Compound; Space group; System; Theory; Result; measured
HfTaPd6; P4/mmm; gap: HSE06, wavelength: 365, period: 100, width: 30, height: 150; Meep, on PBEsol; "ER of the wire-grid polarizer (WGP) at 365 nm 43.7 dB; wire grid polarizer transmission (365 nm) 63 %"; -
Gd6C3Cl5; C2/m; -; r2SCAN, at 300 K with vibrations; vibrationally corrected r²SCAN volume at 300 K 22.41 Å^3/atom; volume 22.19 Å³/atom (diffraction)